Simulation summary

disilicon dinitride oxide in No. 36, +3% (100) biaxial strain, out-of-plane dimension fixed by CHGNet 0.3.0 (machine-learned potential) -> strain-induced change in total energy 21.67 meV/atom, ⟨σ∥⟩ (tension positive) 9.262 GPa
Hg4CsAs3 in No. 123 by DFT (LDA) -> D(E) averaged from about 0.2 eV below to about 0.2 eV above EF 0.311 states/eV per atom
KHgAs in P63/mmc by MACE-MPA-0 (machine-learned potential) -> formation enthalpy -0.35 eV atom⁻¹
AlBNP in No. 187, at 4 gigapascals by HSE06@PBE -> calculated bandgap 1.17 eV
bismuth oxyselenide in No. 139, ε_[001] = -2.4%, uniaxial by PBEsol+D3(BJ) -> V/N 17.8 A^3/atom [expt.: unstrained Bi2O2Se (I4/mmm): volume 18.49 Å³/atom (diffraction)]
AlGaInP3 in No. 156, (0001)-plane biaxial strain: +1% by DFT-PBEsol -> CBM effective mass 0.12 m_0
Bi3SbTe6 in No. 160, (0001)-plane biaxial strain: -1.5% by r2SCAN+D3(BJ) -> V/N 33.9 A^3/atom
YAl4N5 in Immm by DFT-PBE -> hole conductivity effective mass (directional harmonic mean) 0.447 m_0
Pb2CGe in No. 160 by DFT-PBEsol -> V/N 24.6 A^3/atom
NiHfGeSi in No. 6, (001)-plane biaxial strain: -1.2% by DFT-PBE -> D(E) averaged from about 0.2 eV below to about 0.2 eV above EF 0.525 states/eV per atom, ⟨σ∥⟩ (tension positive) -2.021 GPa
β-strontium disilicide, ε_[001] = -2.4%, uniaxial by DFT-PBE -> V/N 22.6 A^3/atom [expt.: unstrained SrSi2 (I41/amd): volume 22.63 Å³/atom (diffraction)]
VNb in No. 65 by DFT-PBE -> D(E) averaged from about 0.2 eV below to about 0.2 eV above EF 1.616 states/eV per atom, mean carrier speed at the Fermi energy 3.989 10⁵ m/s
marcasite ruthenium diphosphide by PET-MAD-S 1.6+D3(BJ) (machine-learned potential) (remark: without LO-TO splitting) -> ω_max(Γ) 473 cm⁻¹
Sn2CuAuNi4 in No. 166, +4.5% (0001) biaxial strain, out-of-plane dimension fixed by DFT-PBEsol -> mean nearest-neighbour (NN) spacing 2.559 Å, shortest Cu–X distance (X in the first shell) 2.539 Å, d_max from Cu to its first coordination shell 2.686 Å
TiHf2S6 in No. 12, +2% (001) biaxial strain, out-of-plane dimension fixed by r2SCAN+D3(BJ) (remark: doubtful) -> CBM effective mass 0.94 m_0
tungsten(IV) sulfide in No. 194 by PBE+D3(BJ) -> static relative permittivity 11.7
TaWSe2Te2 in No. 187, uniaxial [1-100] strain of +1.6%, laterally clamped by optB86b-vdW -> D(E) averaged from about 0.2 eV below to about 0.2 eV above EF 0.553 states/eV per atom, strain-induced change in total energy 2.724 meV/atom, longitudinal stress in uniaxial tension (+) or compression (−) 2.258 GPa
FeScRbN2 in No. 115 by DFT-PBE (remark: not the ground state) -> calculated bandgap 0.00 eV
ZnHg2Te3 in No. 44, ε_[010] = +2%, uniaxial by DFT-PBE -> a-axis length 4.592 Å, lattice constant b 14.04 Å, cell length c 6.423 Å, density ρ 6.814 g/cc, mean nearest-neighbour (NN) spacing 2.756 Å, shortest Te–X distance (X in the first shell) 2.690 Å
AuCa2N in No. 225, at 5 gigapascals by DFT-PBE (remark: doubtful: the gap is so narrow that the bands may be inverted) -> hole conductivity effective mass (directional harmonic mean) 0.221 m_0
BiSrO2I in No. 63 by PET-OMAD-S (machine-learned potential) -> V/N 22.5 A^3/atom [expt.: volume 22.80 Å³/atom (diffraction)]
Zn4CdMgO6 in No. 156 by DFT-PBE -> hole conductivity effective mass (directional harmonic mean) 0.627 m_0
WTa4C5 in No. 87, ε_[001] = +1.5%, uniaxial by PET-OMAD-S (machine-learned potential) -> strain-induced change in total energy 4.134 meV/atom, longitudinal stress in uniaxial tension (+) or compression (−) 8.125 GPa
Ni3Sb in R-3m by PET-OMat-S (machine-learned potential) (remark: without LO-TO splitting) -> ω_max(Γ) 222 cm⁻¹